Computed values

Task: estimate the DFT-PBEsol result for Ba$_{2}$HfZrO$_{6}$ (barium hafnium zirconium oxide) in Fm$\bar{3}$m, cubic (-1% biaxial strain in the (001) plane) (remark: doubtful).
Answer: directional harmonic mean hole mass ⟨1/m$_{h}$*⟩⁻¹ 1.162 m_0

Q: What does PET-MAD-S 1.6 (machine-learned potential) give for TiWO$_{5}$ (titanium tungsten oxide) in I4mm, tetragonal?
A: The volume is 17.2 Å³ per atom.

Q: What does Buckingham (force field) give for brookite TiO$_{2}$ in Pbca, orthorhombic (-1.6% biaxial strain in the (010) plane)?
A: The volume is 10.4 Å³ per atom.
Experimentally, unstrained TiO2 (Pbca) has a volume of 10.72 Å³/atom (diffraction).

Q: What does DFT-PBEsol give for FeCaSi$_{2}$O$_{6}$ hedenbergite (-2.25% uniaxial strain along [001])?
A: The volume is 10.9 Å³ per atom.
When unstrained FeCaSi2O6 (C2/c) is measured, the volume is 11.27 Å³/atom (297 K, diffraction).

Q: What does DFT-PBEsol give for CaGa$_{2}$Se$_{4}$ (calcium gallium selenide) in I$\bar{4}$, tetragonal?
A: The volume is 25.5 Å³ per atom.
As measured, CaGa2Se4 (Fddd) has a volume of 25.00 Å³/atom (diffraction).

Task: estimate the r2SCAN+rVV10 result for In$_{2}$PSb in P$\bar{4}$m2, tetragonal.
Answer: DOS near E$_{F}$ (about ±0.2 eV) 0.377 states/eV per atom

Q: What does DFT (LDA) give for LiOH in P4/nmm, tetragonal (-2% biaxial strain in the (001) plane)?
A: The directional harmonic mean hole mass ⟨1/m$_{h}$*⟩⁻¹ is 1.637 m_0, the E$_{strained}$ − E$_{unstrained}$ is 1.861 meV atom⁻¹ and the average in-plane stress (tensile positive) is -1.862 GPa.

Task: estimate the rigid-ion Morse (force field) result for TiSiO$_{4}$ in Cmmm, orthorhombic (at 5 GPa).
Answer: Voigt–Reuss–Hill shear modulus 141.6 GPa and Young's modulus E in the Hill approximation 365.5 GPa

Q: What does DFT-PBEsol give for intermetallic Ru$_{2}$PtNiAl$_{4}$ in P4/mmm, tetragonal (on the lattice of Co2PtNiAl4)?
A: The mean NN distance is 2.490 Å and the average of the 8 shortest interatomic distances from the Ru site is 2.492 Å.

Q: What does PET-OMat-S (machine-learned potential) give for Mg2CdZn5S8 in R3m?
A: The volume is 21.6 Å³ per atom.

Q: What does Stillinger-Weber (force field) give for CdZnS$_{2}$ (cadmium zinc sulfide) in P3m1, trigonal (+1.5% uniaxial strain along [1-100])?
A: The volume is 22.3 Å³ per atom.

Task: estimate the DFT-PBE result for intermetallic CaMn$_{2}$Pb$_{2}$ in I4/mmm, tetragonal (spins ferromagnetic).
Answer: DOS near E$_{F}$ (about ±0.4 eV) 0.770 states/eV per atom, spin polarization around the Fermi energy -33.66 % and largest local magnetic moment (spin contribution) 3.696 μ_B

Task: estimate the DFT-PBEsol result for Au$_{2}$Ba$_{2}$CS in P$\bar{6}$m2, hexagonal.
Answer: computed bandgap 0.00 eV

Q: What does DFT-r2SCAN give for K$_{2}$TaNbO$_{6}$ (potassium tantalum niobium oxide) in R3m, rhombohedral (-4.5% biaxial strain in the (11-20) plane)?
A: The perpendicular strain ε$_{⊥}$ along the (11$\bar{2}$0) normal is 3.362 %.

Q: What does DFT-PBE give for ScInO$_{3}$ (scandium indium oxide) in R3c, rhombohedral (-4.5% biaxial strain in the (0001) plane)?
A: The perpendicular strain ε$_{⊥}$ along the (0001) normal is 4.581 %.

Task: estimate the DFT-PBEsol result for intermetallic Ag$_{3}$Cu$_{3}$Sn$_{2}$ in Amm2, orthorhombic (+1.6% biaxial strain in the (001) plane, other dimensions held).
Answer: mean NN distance 2.729 Å, shortest bond length from Ag to its first coordination sphere 2.745 Å and longest Ag bond length in the first coordination shell 3.075 Å

Task: estimate the DFT (LDA) result for SiGe$_{7}$ in Pmm2, orthorhombic (+1% biaxial strain in the (001) plane).
Answer: volume 22.5 Å³ per atom

Q: What does MACE-MPA-0 (machine-learned potential) give for InGaScAlO6 in R3 (+3% uniaxial strain along [0001])?
A: The E$_{strained}$ − E$_{unstrained}$ is 6.728 meV atom⁻¹ and the uniaxial normal stress (compression negative) is 6.733 GPa.

Q: What does SevenNet-l3i5 (machine-learned potential) give for SrB$_{12}$Si in P4/mmm, tetragonal?
A: The wavenumber of the lowest-lying optical phonon at the Brillouin zone centre (negative if imaginary) is -258.9 1/cm.

Q: What does DFT-PBEsol give for TaTiGeSi$_{3}$ in C2, monoclinic (at 4.5 GPa)?
A: The volume is 14.1 Å³ per atom.

Q: What does rSCAN give for Ag4Ga7Al in Amm2 (remark: doubtful: it includes the strain energy of another functional's geometry)?
A: The heat of formation is 0.05 eV/atom.

Q: What does DFT-PBEsol give for TaGeC$_{2}$ in P6$_{3}$mc, hexagonal?
A: The heat of formation is 0.39 eV/atom.

Q: What does DFT-PBEsol give for Hf$_{2}$TiN$_{3}$ (hafnium titanium nitride) in C2/m, monoclinic (-1% uniaxial strain along [001])?
A: The volume is 10.7 Å³ per atom.

Task: estimate the EAM (force field) result for intermetallic AlAgCu$_{2}$ in P$\bar{3}$m1, trigonal.
Answer: K$_{0}$ 98 GPa